3C-SiC, (001) in-plane biaxial strain of -1% | SCAN | energy relative to the unstrained cell: 3.138 meV/atom | mean in-plane stress, positive in tension: -4.777 GPa
MnFeCo2 in P2/m, +1% uniaxial strain along [100] | DFT-PBE (remark: doubtful) | density of states within about 0.2 eV of the Fermi level: 0.987 states/eV per atom
Au₄In₃Sn in Pmm2, no. 25, uniaxially strained by -2.4% along [001] | DFT-PBE | longest distance from Au to its first shell of neighbours: 3.125 Å | mean transverse strain: 1.068 %
TaWSe₄, isolated sheet | DFT-PBE | work function: 5.3 eV
Ru3PtNiSi5 in P4mm | DFT-PBE | formation energy: -0.5 eV/atom
YRh₃C in Pm-3m, no. 221, uniaxially strained by -1.5% along [111] | DFT-PBE | lowest optical phonon at the zone centre (negative if imaginary): 93.36 cm⁻¹
ψ-Au₃In₂ | DFT (r2SCAN) (remark: doubtful: it includes the strain energy of another functional's geometry) | formation energy: -0.2 eV/atom
L12 Pd₃Au in Pm-3m, no. 221, (110) in-plane biaxial strain of -2% | RPBE (remark: doubtful) | mean Fermi velocity: 2.590 10⁵ m/s
CdZn₄SSe₄ in Imm2, no. 44 | mBJ | hole mass (harmonic mean over directions): 0.436 m_e
Ge₂BiSb₃Te₈ in Cm, no. 8 | DFT-PBEsol | volume: 29 Å³/atom
GaAlAs₂ in P3m1, no. 156, pressurized to 1 GPa | MS2 | calculated band gap: 1.3 eV
zinc-blende SiGe in F-43m, no. 216, (110) in-plane biaxial strain of +0.8% | GW (G0W0@PBE) | calculated band gap: 0.9 eV; vs experiment: Si0.5Ge0.5 (alloy, amorphous): optical gap 1.45 eV (film, hydrogenated a-Si,Ge:H, about 50 at.% Ge, glow discharge, Tauc plot)
otavite (CdCO₃) | MACE-MPA-0 (machine-learned potential) | volume: 12 Å³/atom; vs experiment: volume 11.39 Å³/atom (diffraction)
KTaO₃ in Pm-3m, no. 221, (001) in-plane biaxial strain of +0.8% | GW (G0W0@LDA) | calculated smallest direct gap: 4.245 eV; vs experiment: unstrained KTaO3 (Pm-3m): smallest direct gap 4.15 eV (295 K, spectroscopic ellipsometry)
Pb₃Ti₂SnO₉ in Pm, no. 6, uniaxially strained by -0.8% along [010] | DFT-PBE | lattice constant a: 6.273 Å | lattice constant b: 3.832 Å | lattice constant c: 9.175 Å | density: 7.420 g/cm³ | mean distance to the nearest neighbour: 2.025 Å | shortest distance from Pb to its first shell of neighbours: 2.458 Å
cubic CaVO₃, pressurized to 2.5 GPa | BLYP | net magnetic moment: 0.1 μB/atom